D022 Pd3In, (110) biaxial strain, ε = -1%
functional: DFT-LDA
volume: 15.2 Å³/atom

hexagonal intermetallic Ru5Al (space group P-62m, No. 189), in the unit cell of Cu5Al
functional: GGA-PBEsol
resistivity from phonons at 300 K (in the basal plane): 27.03 μΩ cm
resistivity from phonons at 300 K (along c): 31.94 μΩ cm
electron-phonon coupling constant λ: 0.642
electrons' mean free path at 300 K: 3.318 nm

orthorhombic BaIn2Se2Te2 (space group Cccm, No. 66)
functional: PET-MAD-S 1.6 (machine-learned potential)
bulk modulus: 23 GPa

tetragonal intermetallic Mg2Au2AlGa (space group P-4m2, No. 115)
functional: r2SCAN meta-GGA
volume: 19.8 Å³/atom

orthorhombic lanthanum manganese cobalt silicide La2MnCoSi6 (space group Amm2, No. 38), (001)-plane biaxial strain: -2.25%, cell clamped out of plane
functional: r2SCAN meta-GGA
remark: without LO-TO splitting
highest zone-center phonon: 406 cm-1

Sc2ZrAg3 (space group P4/mmm)
functional: GGA-PBEsol
lowest optical phonon at the zone centre (negative if imaginary): 75.47 cm⁻¹

Al3BN2P2 (space group P-4m2), +1.6% biaxial strain in the (001) plane
functional: GW (G₀W₀@PBE)
theoretical band gap: 1.50 eV

trigonal intermetallic Ir2In3 (space group P-3m1, No. 164)
functional: r2SCAN meta-GGA
remark: without LO-TO splitting
highest zone-center phonon: 195 cm-1

Ta2NbGa2 (space group P4/mbm)
functional: HSE06 hybrid DFT
volume: 16.5 Å³/atom

orthorhombic Na3TaSe2S2 (space group Fmm2, No. 42)
functional: r2SCAN meta-GGA
remark: doubtful
hole mass (harmonic mean over directions): 8.565 m_e

gamma-WO3, P = 5 GPa
functional: HISS+SOC
volume: 12.2 Å³/atom
observed: WO3 (P21/c) at ambient pressure: volume = 13.24 Å³/atom (diffraction)

Zr3Nb3Ir2 (space group R32)
functional: GGA-PBEsol
bulk modulus: 191 GPa

MnAl (space group Pm-3m), -1.6% biaxial strain in the (110) plane
functional: r2SCAN meta-GGA
remark: without LO-TO splitting
highest zone-center phonon: 334 cm-1

rhombohedral scandium gallium nitride Sc4Ga3N7 (space group R3m, No. 160), in the unit cell of Sc4In3N7
functional: HSE06 hybrid DFT
theoretical smallest direct gap: 2.349 eV

cubic tungsten telluride W3Te (space group Pm-3n, No. 223)
functional: PET-OMAD-S (machine-learned potential)
lowest optical phonon at the zone centre (negative if imaginary): 28.34 cm⁻¹

rhombohedral InGa4P2As3 (space group R3m, No. 160)
functional: DFT-LDA
electron effective mass: 0.03 m_e